DFT results

[r²SCAN] Ir8Li3ZnGe4 (I4/mmm): elastic constant C33 = 327.6 GPa, elastic constant C44 = 71.75 GPa, Poisson's ratio (Hill average) = 0.303, longitudinal speed of sound in a polycrystal = 4.629 km/s, transverse speed of sound in a polycrystal = 2.460 km/s, elastic Debye temperature = 346.4 K
[GGA-PBEsol] cubic Au1 Cu1 Sb1 (P2_13, #198): density of states within about 0.4 eV of the Fermi level = 0.413 states/eV per atom
[GGA-PBEsol] hexagonal Mo1 Ni2 (P6_3/mmc, #194): energy of formation = -0.03 eV/atom
[HSE06+BSE] ThTeF2 (Pmmn) (remark: doubtful): binding energy of the lowest direct exciton = 0.287 eV
[GGA-PBEsol] monoclinic Hg3 Mg2 O6 Zn1 (C2/m, #12): hole mass (harmonic mean over directions) = 1.689 m_e
[r2SCAN+D3(BJ)] triclinic C10H14O4Pt (P-1, #2), -1.6% (001) biaxial strain: energy relative to the unstrained cell = 0.413 meV/atom, mean in-plane stress, positive in tension = -0.509 GPa
[SCAN+rVV10] cubic Ga6 Mo1 (Fm-3m, #225): density of states within about 0.2 eV of the Fermi level = 0.804 states/eV per atom
[HISS] tetragonal In1 Sb2 Sn1 (P4/mmm, #123), -2% (001) biaxial strain: volume = 27.0 Å³/atom
[r²SCAN] triclinic ordered LaFeSi0.5Ge1.5 (P1, #1): volume = 18.9 Å³/atom
[GGA-PBEsol] orthorhombic Ag5 Pd4 (Immm, #71), +3% (100) biaxial strain: volume = 16.2 Å³/atom
[GGA-PBEsol] Be2Si2P3Bi (C2): elastic Debye temperature = 458.8 K, hole mass (harmonic mean over directions) = 0.364 m_e
[GGA-PBEsol] monoclinic Al1 As2 In2 P1 (Pm, #6): mean electron mass = 0.04 m_e
[GGA-PBEsol] tetragonal Rh4 Ti3 V1 (I4/mmm, #139): transverse speed of sound in a polycrystal = 2.772 km/s, elastic Debye temperature = 383.9 K
[TASK] monoclinic Cu6 Ge1 Sc2 (C2/m, #12), under an applied pressure of 9 GPa: density of states within about 0.2 eV of the Fermi level = 0.422 states/eV per atom
[GGA-PBEsol] Ba3Ag3Cd2InGe6 (F222), +2.25% shear strain between [010] and [100]: density of states within about 0.4 eV of the Fermi level = 0.268 states/eV per atom, energy relative to the unstrained cell = 1.588 meV/atom, shear stress = 0.968 GPa
[GGA-PBEsol] orthorhombic Ni3 Pt5 (Cmmm, #65): net moment = 0.36 μB/atom
[HSE06+D3(BJ)] trigonal Hf1 Se6 Ti2 (P-31m, #162), ordered, space group P-31m, 33% unlike pairs (remark: doubtful: it includes the strain energy of another functional's geometry): energy of formation = -1.34 eV/atom
[MS2] tetragonal Pt1 Ti1 (P4/nmm, #129) (remark: doubtful: it includes the strain energy of another functional's geometry): energy of formation = -0.77 eV/atom
[HSE] orthorhombic Be1 Se1 Te1 Zn1 (Pmm2, #25): theoretical smallest direct gap = 2.338 eV
[r²SCAN] MnFe3Co2Ni2 (Amm2), at 20 GPa: net moment = 1.91 μB/atom
[rev-vdW-DF2] orthorhombic Rh1 Sb1 Ta5 V1 (Pmm2, #25): net moment = 0.07 μB/atom
[PET-OMat-S (machine-learned potential)] LuNi2Si3 (I4/mmm): bulk modulus = 134 GPa
[r²SCAN] PX-phase PbTiO3 (I4/m), at 5 GPa: volume = 13.8 Å³/atom; vs experiment: PbTiO3 (I4/m) at ambient pressure: volume 14.65 Å³/atom (293 K, diffraction)
[DFT-LDA] rhombohedral Li7 O6 Ta1 (R3, #146), +1% biaxial strain in (10-10), no Poisson relaxation: theoretical band gap = 4.41 eV